Computed values

r2SCAN meta-GGA gives a neutral vacant germanium site (next to 2 Ge, 2 Mo, 3 Si and 3 W) in monoclinic W₂MoGe₃Si₃ [Cm, monoclinic] (periodic cell with 27 atoms) a density of states within about 0.4 eV of the Fermi level of 0.326 states/eV per atom.

SCAN+rVV10 predicts that rhombohedral strontium hafnium phosphide SrHfP₂ [R3m, rhombohedral] has a density of states within about 0.2 eV of the Fermi level of 0.124 states/eV per atom.

HSE06 hybrid DFT predicts that neutral antisite bromine on the germanium sublattice in cubic Cs₂GeBr₆ [Fm3̄m, cubic] (periodic cell with 36 atoms) has a theoretical widest gap near the Fermi level of 1.027 eV, a theoretical gap between filled and empty levels of 1.027 eV, a net spin moment of the cell of 1 μB and a largest spin moment on one atom of 0.367 μB.

HSE06 hybrid DFT predicts that Zn substituting for Al (10-fold site) in LaMn4Al8 [C2/m] (1 in 16) (remark: not the ground state) has a substitution energy of 0.19 eV.

DFT-LDA predicts that a neutral vacant carbon site (site 1 of 2) in orthorhombic C₃N [Cmmm, orthorhombic] (supercell size: 32 atoms, chemical potential limit: C-rich) (remark: doubtful: it includes the strain energy of another functional's geometry) has a formation energy of 8.41 eV.

HSE06 hybrid DFT gives rhombohedral yttrium tantalum oxide Y₆TaO₁₂ [R3̄, rhombohedral] a density of states within about 0.4 eV of the Fermi level of 0.451 states/eV per atom.

r2SCAN meta-GGA gives cubic Cr-Rh compound CrRh₃ [Pm3̄m, cubic] a density of states within about 0.4 eV of the Fermi level of 1.015 states/eV per atom, a spin polarisation near the Fermi level of 23.06 % and a largest spin moment on one atom of 2.811 μB.

DFT (PBEsol) gives tetragonal Eu-Zn-Sn compound EuZn₂Sn₂ [P4/nmm, tetragonal] a density of states within about 0.2 eV of the Fermi level of 0.340 states/eV per atom, a spin polarisation near the Fermi level of 30.99 % and a largest spin moment on one atom of 6.889 μB.

HISS+SOC predicts that Ta2Re2W3 [Cm] (remark: doubtful: it includes the strain energy of another functional's geometry) has an energy of mixing from Ta2W5 and Ta2Re5 in the C2/m structure of -97.30 meV/atom.

DFT (PBEsol) gives N substituting for P in TaP [I41md] (1 in 18) a theoretical gap between filled and empty levels of 0.000 eV.

DFT (PBEsol) predicts that the (001) face of orthorhombic zirconium molybdenum germanide ZrMoGe [Pnma, orthorhombic] (slab thickness = 12.4 Å) has a work function of 4.23 eV.

r2SCAN meta-GGA predicts that Gd substituting for Nb in Nb3S4 [P63/m] (1 in 12) has a substitution energy of -1.15 eV.

r2SCAN+rVV10 predicts that a neutral Y-on-Cu antisite in YCu4Zn2 [I4/mmm] (28-atom cell) has a density of states within about 0.4 eV of the Fermi level of 0.373 states/eV per atom.

HSE06 hybrid DFT gives the (001) face of orthorhombic strontium indium phosphide Sr₃In₂P₄ [Pnnm, orthorhombic] (slab thickness = 6.4 Å) an ionization potential of 4.18 eV.

MACE-MPA-0 (machine-learned potential) predicts that hexagonal Cd-Y-Au-Ag compound Cd₃Y₃Au₂Ag [P6̄2m, hexagonal] has an elastic constant C44 of 37.78 GPa, a highest zone-centre vibration of the computed cell of 135.4 cm⁻¹, a Poisson's ratio (Hill average) of 0.341, a longitudinal speed of sound in a polycrystal of 3.447 km/s, a transverse speed of sound in a polycrystal of 1.695 km/s and an elastic Debye temperature of 198.5 K.

r2SCAN meta-GGA gives Sc3TeSe [P21/m] a formation energy of -1.21 eV per atom.

r2SCAN+SOC predicts that a neutral vacant ruthenium site in tetragonal Ru-Cu-Co-Al compound RuCuCo₂Al₄ [I4/mmm, tetragonal] (periodic cell with 32 atoms) has a density of states within about 0.4 eV of the Fermi level of 0.371 states/eV per atom.

DFT-LDA gives WHfTe3S [Cm] (remark: doubtful: it includes the strain energy of another functional's geometry) an energy of mixing from WHfTe4 and WHfS4 in the Cm structure of 25.51 meV/atom.

HISS gives the (112̄0) face of rhombohedral zirconium gallium nitride Zr₂GaN [R3m, rhombohedral] (slab thickness = 4.8 Å) a theoretical band gap of 0.00 eV.

N12-SX gives rhombohedral double perovskite Ba₂BiSbO₆ a theoretical band gap of 3.06 eV.

MS-PBEl gives a neutral vacant zinc site (next to 3 S and 1 Se) in rhombohedral Zn₅S₂SeTe₂ [R3m, rhombohedral] (40-atom host supercell, chemical potentials taken from the elemental phases) (remark: doubtful: it includes the strain energy of another functional's geometry) a formation energy of 2.84 eV.

SevenNet-0 (machine-learned potential) gives alpha-Co [P6₃/mmc, hexagonal] a volume of 10.8 Å³ per atom. As measured, it has a volume of 11.07 Å³/atom (diffraction).

r2SCAN meta-GGA gives the (110) face of cubic Fr-Bi compound Fr₃Bi [Fm3̄m, cubic] (slab thickness = 9.9 Å) a work function of 2.26 eV.

r2SCAN+SOC gives Cu substituting for Ir in IrPt [P4/nmm] (1 in 16) a substitution energy of -0.06 eV.

DFT-LDA gives the (110) surface of NbIr8 [I4/mmm] (11.6 Å film) (remark: doubtful: it includes the strain energy of another functional's geometry) a surface energy of 3.29 J/m².

HSE06 hybrid DFT predicts that an aluminum dopant on a gallium site in orthorhombic Au-Ga-Sn compound Au₂GaSn₂ [Cmc2₁, orthorhombic] (1 of 6 replaced) has a density of states within about 0.4 eV of the Fermi level of 0.234 states/eV per atom.

r2SCAN+rVV10 gives the (10-10) surface of MgCuP [P-62m] (21.7 Å film) an electron affinity of 2.95 eV.

r2SCAN+D3(BJ) predicts that an iodine dopant on a sulfur site in trigonal HfSnS₂Te₂ [P3̄m1, trigonal] (1 of 8 replaced) has a substitution energy of 0.53 eV.

PET-OMat-S (machine-learned potential) gives orthorhombic yttrium scandium indium nitride YScInN₃ [Pmmn, orthorhombic] a bulk modulus of 164 GPa.

HSE06 hybrid DFT predicts that rhombohedral magnesium zinc vanadium oxide Mg₃ZnV₂O₈ [R3̄m, rhombohedral] has a net magnetic moment of 0.14 μB per atom.

DFT-LDA predicts that a 2D form of monoclinic ZrSnS₂Te₂ [Pm, monoclinic] (number of layers: 3) has a density of states within about 0.2 eV of the Fermi level of 0.262 states/eV per atom.

HSE06 hybrid DFT gives a gallium dopant on a cadmium site in chalcopyrite CdSiAs₂ (1 of 10 replaced) (remark: doubtful: it includes the strain energy of another functional's geometry) a substitution energy of 1.04 eV.